Calculated properties

[PBE+D3] perovskite KMgF3 (space group Pm-3m), neutral O interstitial, 40-atom cell, from the pure elements (remark: doubtful: it includes the strain energy of another functional's geometry): defect formation enthalpy ΔH_f = 3.57 eV
[DFT (PBEsol)] wurtzite BN, (10-10)-oriented surface, 8.8 Å thick film: IP = 6.40 eV
[SevenNet-0 (machine-learned potential)] ordered Ge₀.₅Si₀.₅O₂ (space group Pc), neutral oxygen vacancy defect (site 4 of 4), vs. pure elements, 24 atoms/cell: defect formation enthalpy ΔH_f = 4.25 eV
[DFT (PBE)] Ti5SnN6 (space group C2/m), neutral N vacancy (next to 2 Sn and 4 Ti), 24-atom cell, from the pure elements: defect formation enthalpy ΔH_f = 1.04 eV
[DFT (PBE)] ordered Sn₀.₅Ge₀.₅O₂ (space group P2₁/c), neutral oxygen vacancy defect (next to 1 Ge and 2 Sn), 24-site supercell (remark: doubtful): max. displacement of host atoms = 0.528 Å
[DFT (PBEsol)] C15 HfW2 (space group Fd-3m), Zr substituting for Hf, 1 in 8: substitution energy = 0.06 eV
[DFT (r2SCAN)] NaSnP (space group P63mc), neutral Sn-on-Na antisite, 24-atom cell, from the pure elements: defect formation enthalpy ΔH_f = 2.21 eV
[DFT (PBEsol)] Mg3Zn2O5 (space group I4/mmm), (110) surface, 8.5 Å film: average nearest-neighbour interatomic distance = 2.101 Å, distance between the top and bottom atomic planes of the slab = 6.491 Å, smallest interatomic separation = 2.084 Å
[PET-OMat-S (machine-learned potential)] ordered Ta₀.₅Nb₀.₅Al₃ (space group C2/m) (remark: without LO-TO splitting): highest optical phonon frequency at Γ = 350 cm⁻¹
[PBEsol+D3] InGaS2 (space group R3m): calculated energy gap = 0.84 eV
[revPBE] HfSiSe (space group P4/nmm), (100)-oriented surface, 8.9 Å thick film (remark: doubtful: it includes the strain energy of another functional's geometry): γ_surf = 1.67 J m⁻²
[DFT (PBEsol)] NaNbN2 (space group R-3m): calculated energy gap = 1.00 eV
[DFT (LDA)] SnSSe, sheet (remark: doubtful): IP = 6.50 eV
[PET-OMAD-S (machine-learned potential)] InGaSeTe, sheet: average in-plane Young's modulus of the sheet = 44.33 N/m
[DFT (LDA)] hcp Li, (0001)-oriented surface, 15.0 Å thick film: DOS within ~0.2 eV of E_F = 0.523 states/eV per atom
[DFT (PBE)] PbCdSeTe (space group R3m) (remark: doubtful: it includes the strain energy of another functional's geometry): formation energy per atom = -0.41 eV/atom
[DFT (PBEsol)] In₇GaAsSb₇ (space group P1): cell length a = 4.535 Å, unit-cell edge length b = 7.873 Å, unit-cell parameter c = 15.01 Å
[DFT (PBE)] BaZnPF (space group P4/nmm), neutral phosphorus antisite on the zinc site, 32-site supercell: average outward relaxation of the first-neighbor shell around the defect = -0.067 Å, max. displacement of host atoms = 0.130 Å
[DFT (PBEsol)] D022 VNi₃: cell length a = 3.479 Å, unit-cell parameter c = 7.113 Å, ρ_calc = 8.758 g/cm³, average nearest-neighbour interatomic distance = 2.460 Å, smallest interatomic separation = 2.460 Å; vs experiment: a = 3.55 Å (TiAl3 type (DO22))
[MACE-MPA-0 (machine-learned potential)] alarsite (AlAsO₄): cell volume per atom = 14.8 A^3/atom; vs experiment: volume 13.68 Å³/atom (diffraction)
[DFT (PBE)] Ge₃SnSi₂N₈ (space group Pm): mean interatomic distance between silicon and its 4 nearest neighbouring atoms = 1.783 Å, mean interatomic distance between tin and its 4 nearest neighbouring atoms = 1.987 Å
[LAK] ordered W₀.₅Mo₀.₅S₂ (space group Cm), two-dimensional crystal, 1-layer: calculated lowest direct band-gap energy E_dir = 1.971 eV; vs experiment: bulk W0.5Mo0.5S2 (alloy, 2H, P63/mmc): smallest direct gap 1.94 eV (80 K, reflectance spectroscopy)
[hybrid DFT (HSE06)] Ga3As2Sb (space group I-4m2), (100) surface, 8.2 Å film: E_vac − E_CBM = 3.68 eV
[DFT (PBEsol)] VNbO₄ (space group Imm2), (100)-oriented surface, 4.0 Å thick film: E_vac − E_CBM = 4.05 eV
[PW91] wurtzite ZnO (space group P63mc), (10-10) surface, 5.6 Å film (remark: doubtful: it includes the strain energy of another functional's geometry): γ_surf = 1.00 J m⁻²
[PBEsol+D3] InGaP2 (space group P3m1), (11-20) surface, 8.0 Å film: IP = 5.45 eV
[DFT (PBEsol)] Hf₂CSn MAX phase: DOS within ~0.4 eV of E_F = 0.352 states/eV per atom
[MACE-MPA-0 (machine-learned potential)] Zn4PbGe3O8, sheet (remark: doubtful: the cell and its end members may not have kept one structure): enthalpy of mixing from the two-dimensional end members ZnPbO₂ and ZnGeO₂ of the same structure type = -24.77 meV per atom
[PET-OMAD-S (machine-learned potential)] Al4Sb3Bi (space group P-4m2): cell volume per atom = 29.8 A^3/atom
[DFT (LDA)] spinel MgGa₂O₄ (space group Fd-3m): cell length a = 8.260 Å; vs experiment: a = 8.28 Å (partly inverse spinel, inversion parameter 0.33)
[PBE+D3(BJ)] TaMo₃S₈ (space group P-6m2): cell length a = 3.187 Å, unit-cell parameter c = 24.04 Å
[MS2] B3 AlAs, (110)-oriented surface, 10.0 Å thick film: IP = 5.63 eV; vs experiment: AlAs (F-43m): ionisation energy 6 eV